{"formula": "TiW6", "sg": "R-3", "xc": "PET-OMAD-S (machine-learned potential)", "atomic volume [A^3/atom]": 15.7}
{"formula": "TaNbMnRu3", "sg": "I4/mmm", "xc": "DFT-r2SCAN", "atomic volume [A^3/atom]": 15.3}
{"formula": "VMoF6", "sg": "R-3", "xc": "DFT-HSE06", "atomic volume [A^3/atom]": 14.1}
{"formula": "Li2BeGeSe4", "sg": "I-4", "xc": "DFT-PBEsol", "atomic volume [A^3/atom]": 21.4}
{"formula": "PNF2", "sg": "Cmc21", "xc": "r²SCAN+D3(BJ)", "atomic volume [A^3/atom]": 13.4, "experimental value": "volume 14.20 Å³/atom (diffraction)"}
{"formula": "Ga5N2As2Sb", "sg": "R3m", "xc": "r²SCAN+D3(BJ)", "atomic volume [A^3/atom]": 18.7}
{"formula": "Y3Sn2Ge2", "sg": "Cmcm", "xc": "DFT-r2SCAN", "atomic volume [A^3/atom]": 24.6}
{"formula": "In2AlGa5Sb2As6", "sg": "Fmm2", "xc": "mBEEF", "atomic volume [A^3/atom]": 25.8}
{"formula": "Nb3Ni5Sb5", "sg": "C2", "xc": "DFT-r2SCAN", "atomic volume [A^3/atom]": 19.6}
{"formula": "NbPdZn2", "sg": "P4/mmm", "xc": "DFT-r2SCAN", "atomic volume [A^3/atom]": 14.9}
{"formula": "Z-phase TaCrN", "sg": "P4/nmm", "xc": "DFT-r2SCAN", "atomic volume [A^3/atom]": 11.0}
{"formula": "ordered CdS0.6Te0.4", "sg": "R3m", "xc": "DFT-PBEsol", "atomic volume [A^3/atom]": 28.2}
{"formula": "Sc2CF2 MXene", "xc": "DFT-PBEsol", "atomic volume [A^3/atom]": 12.8}
{"formula": "Fe2Co2Ni3Au5", "sg": "Cm", "xc": "MACE-MPA-0 (machine-learned potential)", "atomic volume [A^3/atom]": 14.2}
{"formula": "W2Si3C5", "sg": "Imm2", "xc": "DFT-r2SCAN", "atomic volume [A^3/atom]": 11.5}
{"formula": "Cs2TeCl4Br2", "sg": "I4/mmm", "xc": "r²SCAN+D4", "atomic volume [A^3/atom]": 33.6}
{"formula": "BaPt2As", "sg": "Fddd", "xc": "DFT-HSE06", "atomic volume [A^3/atom]": 27.8}
{"formula": "CoPd2PtSe6", "sg": "R-3", "xc": "vdW-DF-C09", "atomic volume [A^3/atom]": 19.1}
{"formula": "ordered Hf0.5Zr0.5Si", "sg": "Pmc21", "xc": "PET-MAD-S 1.6 (machine-learned potential)", "atomic volume [A^3/atom]": 17.3}
{"formula": "FeZn", "sg": "P4/mmm", "xc": "DFT-PBEsol", "atomic volume [A^3/atom]": 12.0}
{"formula": "Zr2PdAl", "sg": "P4/mmm", "xc": "MACE-MPA-0 (machine-learned potential)", "atomic volume [A^3/atom]": 19.0}
{"formula": "Ta4ReWMn2", "sg": "Pmm2", "xc": "DFT-r2SCAN", "atomic volume [A^3/atom]": 15.4}
{"formula": "Ti2CoIn", "sg": "C2/m", "xc": "r²SCAN+rVV10", "atomic volume [A^3/atom]": 16.5}
{"formula": "ordered Hg0.25Mg0.75Te", "sg": "Cm", "xc": "DFT-PBEsol", "atomic volume [A^3/atom]": 33.7}
{"formula": "Ba2CP2Br2", "sg": "C2/m", "xc": "vdW-DF3-opt2", "atomic volume [A^3/atom]": 32.6}
{"formula": "PdRhNi2AsP", "sg": "P4mm", "xc": "DFT (LDA)", "atomic volume [A^3/atom]": 12.4}
{"formula": "Ti3AlC", "sg": "R-3m", "xc": "DFT-PBEsol", "atomic volume [A^3/atom]": 14.2}
{"formula": "Al4Te5S", "sg": "Cm", "xc": "PET-OMat-S (machine-learned potential)", "atomic volume [A^3/atom]": 33.8}
{"formula": "Be2GeSiAs4", "sg": "I-4", "xc": "MACE-MPA-0+D3(BJ) (machine-learned potential)", "atomic volume [A^3/atom]": 19.1}
{"formula": "1T-VSe2", "sg": "P-3m1", "xc": "rev-vdW-DF2", "atomic volume [A^3/atom]": 19.7}
{"formula": "InSb2Te3Se", "sg": "Pm", "xc": "rev-vdW-DF2", "atomic volume [A^3/atom]": 30.5}
{"formula": "InGa4AsSb4", "sg": "R3m", "xc": "PET-OMat-S (machine-learned potential)", "atomic volume [A^3/atom]": 30.1}